{"formula": "Sn₃SiGe₄", "sg": "R3", "xc": "SevenNet-0 (machine-learned potential)", "cell volume per atom [Å3/atom]": 25.5}
{"formula": "Ga₄As₃N", "sg": "P-43m", "xc": "RPBE", "cell volume per atom [Å3/atom]": 20.8}
{"formula": "Sc₄InAlN₆", "sg": "C2/m", "xc": "DFT (PBE)", "cell volume per atom [Å3/atom]": 11.3}
{"formula": "Ag3AuS2", "sg": "R32", "xc": "DFT-LDA", "cell volume per atom [Å3/atom]": 21.8, "lab value": "Ag3AuS2 (P4132): volume 19.13 Å³/atom (diffraction)"}
{"formula": "WMoTe₄", "sg": "P2₁/m", "xc": "r2SCAN+D3(BJ)", "cell volume per atom [Å3/atom]": 25.9}
{"formula": "trirutile-type lithium hexafluorotitanate", "xc": "DFT (PBE)", "cell volume per atom [Å3/atom]": 11.2, "lab value": "volume 10.64 Å³/atom (diffraction)"}
{"formula": "Si₄Ge₃C", "sg": "P3m1", "xc": "GFN1-xTB (tight binding)", "cell volume per atom [Å3/atom]": 20.0}
{"formula": "Al₂InGaTeSe₃", "sg": "Cm", "xc": "PBE+D3(BJ)", "cell volume per atom [Å3/atom]": 27.1}
{"formula": "LuAl₃O₆", "sg": "R-3", "xc": "MACE-MPA-0 (machine-learned potential)", "cell volume per atom [Å3/atom]": 9.9}
{"formula": "La₄AlGa₃O₁₂", "sg": "R-3", "xc": "MACE-MPA-0 (machine-learned potential)", "cell volume per atom [Å3/atom]": 11.9}
{"formula": "rock-salt zinc oxide", "xc": "SevenNet-l3i5+D3(BJ) (machine-learned potential)", "cell volume per atom [Å3/atom]": 10.0, "lab value": "ZnO (P63mc): volume 11.90 Å³/atom (293 K, diffraction)"}
{"formula": "Mg₅ZnO₆", "sg": "C2/m", "xc": "rigid-ion Morse (force field)", "cell volume per atom [Å3/atom]": 9.4}